{"compound": "Lu8O8H7F", "space_group": "#160", "system": "under 10 GPa pressure", "method": "DFT (PBEsol)", "average electron effective mass [mₑ]": 0.83}
{"compound": "Y4As3P", "space_group": "Pm-3m", "method": "PET-OMat-S (machine-learned potential)", "lowest optical-branch frequency at the BZ center (negative for an imaginary mode) [cm^-1]": 94.20}
{"compound": "AgZn5", "space_group": "Cmmm", "method": "PET-OMAD-S (machine-learned potential)", "remark": "without LO-TO splitting", "highest phonon wavenumber at q = 0 (without LO–TO splitting) [cm^-1]": 198}
{"compound": "Cs2CdTiO4", "space_group": "#82", "method": "MACE-MPA-0 (machine-learned potential)", "lowest optical-branch frequency at the BZ center (negative for an imaginary mode) [cm^-1]": 32.25}
{"compound": "XeF4", "space_group": "#87", "system": "under 4 GPa pressure", "method": "rVV10", "bulk modulus B [GPa]": 46}
{"compound": "HfSi", "space_group": "#194", "method": "DFT (PBEsol)", "computed energy gap [eV]": 0.0}
{"compound": "LiCoCl3", "space_group": "#36", "method": "r2SCAN+D3(BJ)", "average electron effective mass [mₑ]": 2.99}
{"compound": "BaSrLaTaO6", "space_group": "Cm", "method": "HSE06 hybrid DFT", "a-axis length [Å]": 10.34, "b lattice parameter [Å]": 6.035, "c-axis length [Å]": 6.076, "density ρ [g/cm³]": 6.822, "mean NN distance [Å]": 2.154, "angle between the a and c axes of the conventional cell [degrees]": 124.7}
{"compound": "C4H8N2Se4", "space_group": "C2/m", "method": "MACE-MPA-0 (machine-learned potential)", "remark": "doubtful: it includes the strain energy of another functional's geometry", "E_f [eV atom⁻¹]": 0.0}
{"compound": "NbCr3Al2C2", "space_group": "#156", "method": "r2SCAN meta-GGA", "elastic modulus C33 [GPa]": 349.5, "elastic modulus C44 [GPa]": 150.2, "νH": 0.214, "longitudinal sound speed in the polycrystalline material [km s⁻¹]": 8.106, "shear sound speed (polycrystalline) [km s⁻¹]": 4.890, "Debye temperature from elastic constants [K]": 706.1}
{"compound": "C12H12S4", "space_group": "#14", "system": "under 2 GPa pressure", "method": "HSE06+D3(BJ)", "atomic volume [Å^3/atom]": 9, "measured": "C12H12S4 (P21/c) at ambient pressure: volume = 10.66 Å³/atom (296 K, diffraction)"}
{"compound": "Ru2BiO6", "space_group": "#162", "system": "(0001) biaxial strain, ε = +3%", "method": "SevenNet-0 (machine-learned potential)", "strain energy per atom [meV/atom]": 11.08, "half-trace of the in-plane stress tensor (compression negative) [GPa]": 4.999}
{"compound": "NaAg2AlF6", "space_group": "#225", "system": "under 6 GPa pressure", "method": "DFT-LDA", "computed min. direct gap [eV]": 2.357}
{"compound": "In2Ti2O7", "space_group": "C2/m", "method": "r2SCAN meta-GGA", "remark": "doubtful", "average electron effective mass [mₑ]": 0.88}
{"compound": "Mg2Sc2Pd3Pt9", "space_group": "Cm", "system": "Cm order with 42% unlike pairs", "method": "HISS", "remark": "doubtful: it includes the strain energy of another functional's geometry", "total energy with respect to the I4/mmm-ordered phase [meV/atom]": -3.474}
{"compound": "Sn2Cd3Se4Te", "space_group": "#44", "method": "DFT (PBEsol)", "computed energy gap [eV]": 0.2}
{"compound": "C10HgMn2O10", "space_group": "#2", "system": "under 3 GPa pressure", "method": "r2SCAN meta-GGA", "remark": "doubtful", "average electron effective mass [mₑ]": 2.27}
{"compound": "MnCo3", "space_group": "#187", "system": "in the WCo3 lattice", "method": "PBEsol+DMFT", "largest long-lived d-shell local moment in the paramagnetic state [μB]": 3.018, "largest instantaneous d-electron local moment [μB]": 3.348}
{"compound": "La2BiTe", "space_group": "#67", "method": "DFT-LDA", "E_f [eV atom⁻¹]": -1.4}
{"compound": "TiTa3C2", "space_group": "#12", "method": "PET-MAD-S 1.6 (machine-learned potential)", "atomic volume [Å^3/atom]": 14}
{"compound": "Ca2CoPtN", "space_group": "P4/mmm", "method": "HSEsol", "lowest optical-branch frequency at the BZ center (negative for an imaginary mode) [cm^-1]": 42.49}
{"compound": "D019 Fe3Ge", "space_group": "#194", "system": "+2.4% [0001] uniaxial strain, lateral dimensions fixed", "method": "DFT (PBEsol)", "mean NN distance [Å]": 2.490, "shortest Ge–X distance (X in the first shell) [Å]": 2.538, "longest Ge bond length in the first coordination shell [Å]": 2.607}
{"compound": "XeC2O4F2", "space_group": "C2/m", "method": "DD-RSH-CAM", "computed min. direct gap [eV]": 8.200}
{"compound": "inverse perovskite Sc3InN", "system": "under 3 GPa pressure", "method": "HSE06 hybrid DFT", "atomic volume [Å^3/atom]": 17, "measured": "Sc3InN (Pm-3m) at ambient pressure: volume = 17.60 Å³/atom (diffraction)"}